Q: What does vdW-DF-cx give for Hf2AuAl3 (R-3m)?
A: The density of states within about 0.2 eV of the Fermi level is 0.701 states/eV per atom.

Task: estimate the PBE result for bcc V.
Answer: volume 13.4 Å³/atom
As measured, V (Im-3m) has a volume of 13.85 Å³/atom (diffraction).

Task: estimate the PBEsol result for W2TiGeSi5 (I4mm) (+1% biaxial strain in the (001) plane).
Answer: lattice constant a 3.238 Å, lattice constant c 24.01 Å, density 8.293 g/cm³, mean distance to the nearest neighbour 2.625 Å, shortest distance from Si to its first shell of neighbours 2.605 Å and longest distance from Si to its first shell of neighbours 2.788 Å

Q: What does PBEsol give for HfCoNiSi2 (I-4m2) (+1.5% biaxial strain in the (100) plane)?
A: The density of states within about 0.2 eV of the Fermi level is 0.710 states/eV per atom, the spin polarisation near the Fermi level is 6.47 %, the largest spin moment on one atom is 0.256 μB, the energy relative to the unstrained cell is 5.581 meV/atom and the mean in-plane stress, positive in tension is 4.445 GPa.

Task: estimate the LDA result for CaF2-type NiSi2 (+0.75% shear strain between [001] and [110]).
Answer: density of states within about 0.2 eV of the Fermi level 0.289 states/eV per atom, mean Fermi velocity 6.573 10⁵ m/s, energy relative to the unstrained cell 0.171 meV/atom and shear stress 0.616 GPa

Task: estimate the PBEsol result for spinel ZnAl2Se4.
Answer: density 4.914 g/cm³, mean distance to the nearest neighbour 2.477 Å, lattice constant a 10.56 Å and mean distance from the Al site to its 6 nearest neighbours 2.549 Å
In the lab, ZnAl2Se4 (Fd-3m) shows a density of 4.84 g/cm³ (spinel, metastable high-pressure phase, X-ray density) and a = 10.61 Å (spinel, metastable high-pressure phase).

Q: What does PBE+D3(BJ) give for SnO2 (P63mc) (+1.5% biaxial strain in the (0001) plane)?
A: The volume is 13.4 Å³/atom.
As measured, unstrained SnO2 (P42/mnm) has a volume of 11.92 Å³/atom (diffraction).

Q: What does HSEsol give for Li2VNbO6 (R-3) (on the lattice of Li2TaNbO6)?
A: The computed smallest direct gap is 2.370 eV.